ferruccite (NaBF4) (Cmcm) by PET-OMat-S (machine-learned potential) → volume 12.6 Å³ per atom [experiment: volume 12.11 Å³/atom (diffraction)]
trigonal Ba1 O6 P2 (P-31m, No. 162) by PET-MAD-S 1.6 (machine-learned potential) → volume 11.8 Å³ per atom [experiment: Ba1 O6 P2 (P212121): volume 13.95 Å³/atom (293 K, diffraction)]
triclinic Ag1 Bi3 Se6 (P-1, No. 2) by DFT-PBEsol → volume 26.8 Å³ per atom
tetragonal ordered InP0.8Sb0.2 (I-4m2, No. 119), (001) in-plane biaxial strain of -2% by DFT-PBEsol → volume 26.6 Å³ per atom